Hg3ZrSe2Br6 in P21/c by r2SCAN+rVV10 -> volume 30 Å³/atom [lab value: volume = 29.88 Å³/atom (diffraction)]
hexagonal GaTi4N3 in P6_3/mmc, No. 194 by r2SCAN -> volume 11 Å³/atom
Cu2TiSe3 in C2/m by r2SCAN+rVV10 -> volume 19 Å³/atom
orthorhombic Na2DyCl5 in Pnma, No. 62 by r2SCAN+rVV10 -> volume 23 Å³/atom
rhombohedral Ge3Te4 in R-3m, No. 166 by vdW-DF3-opt2 -> volume 27 Å³/atom
monoclinic Sr2TbRuO6 in P2_1/c, No. 14 by r2SCAN -> volume 14 Å³/atom [lab value: volume = 13.80 Å³/atom (diffraction)]
monoclinic Sc2GeTe4 in C2/m, No. 12 by r2SCAN -> volume 30 Å³/atom
orthorhombic NaAuGe in Pnma, No. 62 by r2SCAN -> volume 20 Å³/atom [lab value: NaAuGe (Imm2): volume = 20.09 Å³/atom (diffraction)]
tetragonal Li2MgGeTe4 in I-42m, No. 121 by HSE06 -> volume 31 Å³/atom
Sr2IrZnGe6 in P4mm by r2SCAN -> volume 21 Å³/atom
monoclinic Li4AlCr3O8 in P2/m, No. 10 by r2SCAN+U -> volume 9 Å³/atom
orthorhombic SiS in Cmcm, No. 63 by B3LYP -> volume 38 Å³/atom
orthorhombic ZnGeAsP in I2_12_12_1, No. 24 by HSE06+D3 -> volume 21 Å³/atom
Na6ZnO4 in P63mc by HSE06 -> volume 13 Å³/atom
orthorhombic Na2PdSe2 in Cmc2_1, No. 36 by r2SCAN -> volume 22 Å³/atom
AlV2O4 in Fd-3m by r2SCAN -> volume 10 Å³/atom [lab value: volume = 9.82 Å³/atom (diffraction)]
chalcopyrite ZnSiAs2 by HSE06 -> volume 22 Å³/atom
hexagonal Zr6MnBi2 in P-62m, No. 189 by r2SCAN -> volume 23 Å³/atom
rhombohedral AuScS2 in R-3m, No. 166 by HSE06 -> volume 23 Å³/atom
stannite Cu2FeSnS4 by r2SCAN -> volume 20 Å³/atom [lab value: volume = 19.91 Å³/atom (diffraction)]
tetragonal Ga4SnSb2Te in I-4, No. 82 by HSE06 -> volume 30 Å³/atom
NaSbI4 in P2/c by r2SCAN+rVV10 -> volume 39 Å³/atom
tetragonal Y4Ga2O in I4/mmm, No. 139 by r2SCAN -> volume 23 Å³/atom
Sc2CoGeSi in C2/m by PBEsol -> volume 16 Å³/atom
Mg4TeSe2S in P-4m2 by r2SCANh -> volume 27 Å³/atom
chalcopyrite BeSnAs2 in I-42d by HSEsol -> volume 22 Å³/atom
alpha-CuGaO2 by r2SCAN+U -> volume 11 Å³/atom [lab value: volume = 11.32 Å³/atom (diffraction)]
tetragonal Tc2Fe3Si in I4_1/amd, No. 141 by r2SCAN -> volume 13 Å³/atom
monoclinic Mg2NiO3 in C2/m, No. 12 by r2SCAN+U -> volume 9 Å³/atom
Ti4GeN3 in P63/mmc by r2SCAN -> volume 11 Å³/atom
rhombohedral CdGaSbSe in R3m, No. 160 by r2SCAN+rVV10 -> volume 28 Å³/atom
cubic CaSiO3 perovskite by r2SCAN0 -> volume 9 Å³/atom [lab value: CaSiO3 (P-1): volume = 13.26 Å³/atom (diffraction)]